First-principles data

r2SCAN run on BiP₉ (010) (space group P2₁/c) finished: surface energy γ = 0.06 J m-2
r2SCAN run on Be₂Sn₃Se₃S₃Cl₄ (space group P1̄) finished: high-frequency dielectric constant ε∞ (r2SCAN) = 4.19
r2SCAN run on Mo₃Fe₃SiP₂ (space group P6̄2m) finished: largest atom-resolved magnetic moment = 2.15 μ_B, spontaneous magnetization = 0.00 T, absolute spin polarisation at the Fermi level = 0.00 %, E(lowest non-FM order) − E(FM) = -58 meV per magnetic atom
r²SCAN+rVV10 run on ordered Rb₀.₅Na₀.₂₅Li₀.₂₅Sr₀.₁₂₅Ca₀.₈₇₅I₃ (space group P1) finished: average volume per atom = 42.9 Å^3/atom
r2SCAN run on Sc₂HfO₅ (space group P1̄) finished: ΔHf = -3.82 eV per atom
r2SCAN run on Y5Co4Al3 (space group Pm) finished: calculated density = 5.36 g/cm³, cohesive energy of the solid = 4.43 eV per atom, N(EF) = 0.555 per eV per atom
r2SCAN run on Ti₂TaAu₂B₄ (0001) (space group P3̄m1) finished: surface energy γ = 0.97 J m-2
HSE06 run on KBa₈Cu₈P₈ (space group P3̄m1) finished: computed band-gap energy = 0.00 eV
r²SCAN+rVV10 run on ZrO(SeO₃) (space group Pnma) finished: average volume per atom = 14.8 Å^3/atom
HSE06 run on chalcopyrite lithium aluminum telluride finished: computed direct gap Eg^dir = 3.08 eV, computed band gap in the presence of spin-orbit coupling = 2.84 eV
r2SCAN run on Ti₅V₄C₆ (101) (space group C2/m) finished: work function Φ = 3.78 eV
r2SCAN run on Tm₂YSiO₅N (space group Cmc2₁) finished: incompressibility = 161 GPa
r²SCAN+rVV10 run on BaLa₁₁Sb₄Te₈ (space group P4/mmm) finished: E_surf for the lowest-energy termination of the most easily formed face = 0.48 J m-2, work function of the most stable termination of the lowest-energy surface = 2.01 eV
r2SCAN run on antiperovskite La3InN (space group Pm-3m) finished: ΔHf = -1.04 eV per atom
r2SCAN run on Zr₃WRe₅ (space group Cmcm) finished: G-modulus = 72 GPa, tensile modulus = 197 GPa
r2SCAN run on VGaB (space group Cmcm) finished: ΔHf = -0.44 eV per atom
r²SCAN+rVV10 run on Ru₃BiSb₅ (space group P2₁) finished: G-modulus = 85 GPa, tensile modulus = 209 GPa
r2SCAN run on Gd₄V₃O₄Se₅ (space group R3̄m) finished: net spin moment = 0.00 μB per atom
r²SCAN+rVV10 run on HgBe₃I₆ (space group R3̄) finished: calculated density = 4.76 g/cm³, E_hull (compound itself excluded from the hull) = 75 meV per atom, cohesive energy of the solid = 2.62 eV per atom
RPBE run on Ni₄TlPb₄Bi₈ (010) (space group P2₁), slab: large (remark: relaxed again to a b axis 7% longer than its try's) finished: Ead of H using RPBE = 0.70 eV
r2SCAN run on TiCoSi (space group F-43m) finished: calculated density = 5.27 g/cm³, E_hull (compound itself excluded from the hull) = 221 meV per atom, cohesive energy of the solid = 5.22 eV per atom, N(EF) = 0.79 per eV per atom
r²SCAN+rVV10 run on Ba₅SiB₂N₆ (space group Imm2), neutral Ba-site vacancy (VBa), Ba-rich finished: formation energy = 2.37 eV
r2SCAN run on CeAl₂ (cerium dialuminide) (space group I4₁/amd) finished: largest atom-resolved magnetic moment = 0.99 μ_B, spontaneous magnetization = 0.00 T, absolute spin polarisation at the Fermi level = 0.00 %, E(lowest non-FM order) − E(FM) = -7 meV per magnetic atom [experiment: CeAl2 (Fd-3m): ordered moment = 0.89 μB (for Ce, maximum value in modulated-moment structure)]
r2SCAN run on ScTaAl₂ (110) (space group P4/mmm) finished: surface energy γ = 1.63 J m-2
r2SCAN run on NiPt₃ (space group R3̄m) finished: E_hull (compound itself excluded from the hull) = 9 meV per atom, N(EF) = 0.82 per eV per atom
r²SCAN+D4 run on Hf2Te3 (space group P3m1) finished: average volume per atom = 27.4 Å^3/atom
r²SCAN+U run on alpha-manganese pyrovanadate (remark: the magnetic order is undecided) finished: largest atom-resolved magnetic moment = 4.18 μ_B, spontaneous magnetization = 0.83 T, E(lowest non-FM order) − E(FM) = -1 meV per magnetic atom [experiment: ordered moment = 5.19 μB (alpha, triclinic, single crystal, for Mn, 4 K, single-crystal neutron diffraction refinement)]
HSE06+D3 run on MgHg(SH)SCl (space group P2₁/m) finished: average volume per atom = 20.2 Å^3/atom
r2SCAN run on CaGd₃Tb₄N₈ (space group R3̄m) finished: G-modulus = 102 GPa, tensile modulus = 250 GPa
HSE06 run on GaVI₂Br (space group Pnma) finished: computed direct gap Eg^dir = 2.98 eV
HSE06 run on Sn(NO₃)₄ (space group P2₁/c) finished: computed band-gap energy = 5.88 eV
HSE06 run on Mg₂GaPN₄ (space group Pmn2₁) finished: HSE06 Fermi surface complexity factor for electrons = 1, effective mass m* of electrons along the axis of smallest mass from the HSE06 hybrid functional = 0.24 m_e, HSE06 electron effective mass along the heaviest direction = 0.45 m_e, minimum vertical separation between the two lowest conduction bands near the CBM (HSE06) = 1.41 eV, assured electron Fermi-surface complexity factor Nv*K* at the HSE06 level = 1, assured HSE06 electron DOS effective mass = 0.34 m_e